DFT results

Compound & Symmetry & Case & experiment & Method & Remark & Result \\
\hline
stannite-type Cu$_{2}$ZnSiS$_{4}$ & - & - & - & DFT-r2SCAN & - & hole mass (harmonic mean over directions) 0.607 m_e \\
PbCdSe$_{2}$ & I$\bar{4}$2d, No. 122 & - & - & DFT (LDA) & - & formation energy -0.35 eV/atom \\
Sr$_{3}$PSb & Pmmn, No. 59 & - & - & DFT-r2SCAN & - & formation energy -1.26 eV/atom \\
C6H4BrNO & P21 & at 2 GPa & C6H4BrNO (P21) at ambient pressure: volume = 11.84 Å³/atom (100 K, diffraction) & HSE06+D3 & - & volume 10.8 Å³/atom \\
tetragonal perovskite SrZrO$_{3}$ & - & - & - & mBJ & - & calculated smallest direct gap 4.694 eV \\
Ba$_{2}$PtCuSb$_{2}$ & P$\bar{6}$m2, No. 187 & biaxially strained by +3% in the (0001) plane, cell otherwise fixed & - & DFT-r2SCAN & doubtful & energy relative to the unstrained cell 25.59 meV/atom \\
NaAlSe2 & I-42d & -0.8% uniaxial strain along [110] & - & DFT-PBEsol & - & hole mass (harmonic mean over directions) 0.551 m_e; energy relative to the unstrained cell 0.008 meV/atom; uniaxial stress, positive in tension -0.019 GPa \\
V$_{3}$ZrS$_{8}$ & R$\bar{3}$m, No. 166 & at the lattice parameters of Hf$_{3}$ZrS$_{8}$ & - & DFT (LDA) & - & density of states within about 0.4 eV of the Fermi level 0.803 states/eV per atom; spin polarisation near the Fermi level 83.76 %; largest spin moment on one atom 1.152 μB \\
VWZn & P3m1, No. 156 & +2% equibiaxial strain in (11$\bar{2}$0) & - & BEEF-vdW & - & density of states within about 0.2 eV of the Fermi level 0.895 states/eV per atom; mean Fermi velocity 2.717 10⁵ m/s; energy relative to the unstrained cell 11.81 meV/atom; mean in-plane stress, positive in tension 6.029 GPa \\
W3ReS8 & P-6m2, #187 & +1.5% (0001) biaxial strain & - & DFT-r2SCAN & - & density of states within about 0.4 eV of the Fermi level 0.290 states/eV per atom \\
Ta$_{4}$Mo$_{3}$ & C2/m, No. 12 & - & - & MACE-MPA-0 (machine-learned potential) & - & bulk modulus 268 GPa \\
hcp Ni & P63/mmc & +1.5% uniaxial strain along [0001] & unstrained Ni (fcc, Fm-3m): ordered moment = 0.6 μB (for Ni, 0 K, neutron diffraction) & DFT (LDA) & - & density of states within about 0.2 eV of the Fermi level 1.971 states/eV per atom; mean Fermi velocity 2.181 10⁵ m/s; spin polarisation near the Fermi level -81.73 %; largest spin moment on one atom 0.619 μB \\
V$_{5}$S$_{8}$ & C2/m, No. 12 & +1.5% equibiaxial strain in (100) & unstrained V5S8 (C2/m): ordered moment = 1.5 μB (for V, neutron diffraction) & DFT-PBEsol & - & density of states within about 0.4 eV of the Fermi level 0.708 states/eV per atom; spin polarisation near the Fermi level 17.97 %; largest spin moment on one atom 1.406 μB; energy relative to the unstrained cell 3.911 meV/atom; mean in-plane stress, positive in tension 2.826 GPa \\
AmOBr & P4/nmm, No. 129 & - & - & MS-B86bl & doubtful & calculated band gap 0.00 eV \\
Ti5Nb & P6/mmm & - & - & MACE-MPA-0 (machine-learned potential) & - & lowest optical phonon at the zone centre (negative if imaginary) 25.39 cm⁻¹ \\
RbReF$_{6}$ & R$\bar{3}$, No. 148 & at the lattice parameters of CsReF$_{6}$ & - & DFT-PBEsol & - & net magnetic moment 0.25 μB/atom \\